Computed values

crystal & space group & system & experiment & functional & remark & result \\
\hline
Rh$_2$Al$_3$ & P$\bar{3}$m1 & - & - & HSE12s & - & atomic volume 15.0 Å3/atom \\
Sc$_5$SiSeS$_3$ & Cm & -3.6% (010) biaxial strain, out-of-plane dimension fixed & - & hybrid DFT (HSE06) & - & calculated band gap 0.00 eV \\
Cu$_2$HgTiSeTe$_3$ & Cm & - & - & rev-vdW-DF2 & doubtful: it includes the strain energy of another functional's geometry & E$_{form}$ -0.25 eV atom⁻¹ \\
RbRhSe2 & R-3m & - & - & DFT (r2SCAN) & - & atomic volume 24.1 Å3/atom \\
Ti$_3$V$_2$Mn$_3$ & Immm & - & - & DFT (r2SCAN) & - & DOS near E$_F$ (about ±0.2 eV) 0.830 states/eV per atom \\
Pd$_2$UGe$_2$ & I4/mmm & - & ordered moment = 2 μB (ThCr2Si2 type, for U) & DFT (r2SCAN) & not the ground state & DOS near E$_F$ (about ±0.2 eV) 0.910 states/eV per atom; spin polarization around the Fermi energy 30.97 %; largest on-site spin moment 2.531 Bohr magnetons \\
VSiP & P4/nmm & - & - & DFT-PBEsol & - & bulk modulus B$_0$ 179 GPa \\
YPd5S & P4/mmm & - & - & MACE-MPA-0 (machine-learned potential) & without LO-TO splitting & top zone-centre optical mode 210 cm^-1 \\
PbSrSn2O6 & P4/mmm & at 6 GPa & - & PET-OMAD-S (machine-learned potential) & - & atomic volume 13.0 Å3/atom \\
Zn$_8$Pb & I4/mmm & - & - & r²SCAN+SOC & - & DOS near E$_F$ (about ±0.2 eV) 0.264 states/eV per atom \\
RhFe$_7$ & Fm$\bar{3}$m & using the RhNi$_7$ cell parameters & - & DFT (LDA) & - & magnetic moment 0.00 μ_B/atom \\
PbGe$_2$SeTe$_2$ & Cm & - & - & DFT (r2SCAN) & - & atomic volume 29.1 Å3/atom \\
Sn6S5 & C2/m & +0.8% uniaxial strain along [001] & - & DFT (r2SCAN) & - & largest S–ligand distance in the first coordination shell 3.368 Å; ⟨ε$_⊥$⟩ -0.344 % \\
Pd2NiSiGe2 & P-4m2 & - & - & DFT (r2SCAN) & - & crystal density 8.376 g/cm³; ⟨d$_{NN}$⟩ 2.502 Å; unit-cell parameter a 3.354 Å; lattice parameter c 7.842 Å; mean distance between the silicon site and the 8 closest atoms 2.509 Å \\
MgSc2SiN4 & I-42m & on the lattice of MgGa2SiN4 & - & DFT (r2SCAN) & - & m$_e$* 0.70 m₀ \\
ordered Mg$_{0.25}$Cd$_{0.25}$Hg$_{0.5}$Te & P3m1 & - & - & vdW-DF3-opt1 & doubtful: it includes the strain energy of another functional's geometry & E$_{form}$ -0.34 eV atom⁻¹ \\
Zr$_2$FeIr$_2$CoGa$_2$ & P$\bar{4}$m2 & - & - & hybrid DFT (HSE06) & - & E$_{form}$ -0.67 eV atom⁻¹ \\
Ru$_2$NiAl$_2$ & I4mm & +2.4% strain applied along the [001] axis & - & DFT (r2SCAN) & - & DOS near E$_F$ (about ±0.2 eV) 1.002 states/eV per atom; total energy per atom referenced to zero strain 3.966 meV per atom; applied uniaxial stress (σ > 0 for tension) 4.000 GPa \\
C42H24N16Se2 & P-1 & - & - & DFT (LDA) & - & DOS near E$_F$ (about ±0.4 eV) 0.078 states/eV per atom \\
MnFeSi$_2$ & P2$_1$ & - & - & PET-OMat-S (machine-learned potential) & - & E$_{form}$ -0.50 eV atom⁻¹ \\
Co$_2$AgCu & Cm & - & - & PBEsol+DMFT & - & max. long-lived d moment (PM state) 1.155 Bohr magnetons; largest instantaneous d-electron local moment 1.717 Bohr magnetons; mass enhancement m*/m 3.377 \\
Co$_2$NiAl$_5$ & I4mm & - & - & DFT (r2SCAN) & - & DOS near E$_F$ (about ±0.2 eV) 0.510 states/eV per atom \\
D019 Fe$_3$Ga & - & - & Fe3Ga (Fm-3m): ordered moment = 2.5 μB (for Fe) & DFT (LDA) & - & DOS near E$_F$ (about ±0.2 eV) 0.886 states/eV per atom; spin polarization around the Fermi energy 24.00 %; largest on-site spin moment 1.985 Bohr magnetons \\
MgAgAs-type ErNiSb & - & (110) biaxial strain, ε = -1% & - & DFT-PBEsol & - & magnetic moment 0.95 μ_B/atom \\
RuCuO$_3$ & R$\bar{3}$ & using the FeCuO$_3$ cell parameters & - & HISS & doubtful: a missing or small moment may come from starting with too little spin, or none & calculated band gap 0.00 eV \\
Rb$_2$CaMgSb$_2$ & P$\bar{4}$m2 & +1% strain applied along the [001] axis & - & hybrid DFT (HSE06) & - & m$_e$* 0.17 m₀ \\
SnB$_2$O$_3$F$_2$ & P31m & - & - & RPA@r²SCAN & - & E$_{form}$ -2.51 eV atom⁻¹ \\
C18H16N2O4 & P-1 & at 4.5 GPa & - & r²SCAN+D3(BJ) & doubtful: two programs disagree under rVV10 & m$_e$* 2.37 m₀ \\
Ba$_3$W$_2$O$_9$ & R$\bar{3}$m & - & - & DFT (r2SCAN) & - & bulk modulus B$_0$ 111 GPa \\
CBr$_2$Se$_4$ & Pna2$_1$ & under 0.5 GPa pressure & - & TASK & - & calculated band gap 2.04 eV \\
Ti$_2$Te$_3$ & R$\bar{3}$ & (10$\bar{1}$0) biaxial strain, ε = -3% & - & DFT (r2SCAN) & - & lattice parameter c 18.44 Å; crystal density 6.529 g/cm³; ⟨d$_{NN}$⟩ 2.744 Å; minimum first-shell distance around Ti 2.730 Å; largest Ti–ligand distance in the first coordination shell 2.953 Å; strain perpendicular to the (10$\bar{1}$0) plane 2.062 % \\
FeNi$_3$ & I4/mmm & - & FeNi3 (Cu3Au type, Pm-3m): saturation moment per atom = 1.2 μB (ordered, approximate) & DFT (r2SCAN) & - & magnetic moment 1.27 μ_B/atom \\